{"formula": "ordered GeS1.5Te0.5", "sg": "P3m1", "xc": "OFR2", "remark": "doubtful: it includes the strain energy of another functional's geometry", "formation energy [eV per atom]": -0.17}
{"formula": "Sc2AsS", "sg": "C2/m", "xc": "AM05", "density of states within about 0.4 eV of the Fermi level [states/eV per atom]": 0.412}
{"formula": "Mg2Rh3In", "sg": "Cmmm", "case": "ε_[100] = -0.75%, uniaxial", "xc": "r²SCAN", "lattice constant a [Å]": 4.384, "lattice constant b [Å]": 13.26, "lattice constant c [Å]": 3.155, "density [g/cm³]": 8.549, "mean distance to the nearest neighbour [Å]": 2.691, "shortest distance from Rh to its first shell of neighbours [Å]": 2.686}
{"formula": "Hf2GeN", "sg": "P63/mmc", "xc": "SevenNet-l3i5 (machine-learned potential)", "bulk modulus [GPa]": 179}
{"formula": "PdPtSi2", "sg": "Pmn21", "case": "with the lattice vectors of CoPtSi2", "xc": "HSE", "density of states within about 0.2 eV of the Fermi level [states/eV per atom]": 0.170}
{"formula": "HfZr2", "sg": "P6/mmm", "case": "biaxially strained by -1% in the (0001) plane", "xc": "r²SCAN+SOC", "volume [Å³ per atom]": 22.3}
{"formula": "ordered CaSe0.75Te0.25", "sg": "I4/mmm", "xc": "r²SCAN", "volume [Å³ per atom]": 27.8}
{"formula": "triclinic CaGe2O5", "case": "biaxially strained by -1% in the (100) plane", "xc": "rigid-ion Morse (force field)", "volume [Å³ per atom]": 11.7, "observed": "unstrained CaGe2O5 (P-1): volume = 11.35 Å³/atom (diffraction)"}
{"formula": "wurtzite MgTe", "case": "at p = 2 GPa", "xc": "HSE", "calculated smallest direct gap [eV]": 3.549, "observed": "MgTe (β, wurtzite, P63mc) at ambient pressure: band gap = 3.49 eV (direct)"}
{"formula": "ordered Mg0.2Zn0.8S0.6Te0.4", "sg": "I-4m2", "xc": "GGA-PBEsol", "volume [Å³ per atom]": 23.2}
{"formula": "KLaZr2O6", "sg": "Imm2", "xc": "GGA-PBEsol", "formation energy [eV per atom]": -3.30}
{"formula": "ordered Mg0.5Cd0.5GeAs2", "sg": "I-4", "case": "+2% axial strain along [100] at fixed cross-section", "xc": "PET-OMat-S (machine-learned potential)", "remark": "without LO-TO splitting", "highest zone-center phonon frequency [cm⁻¹]": 270}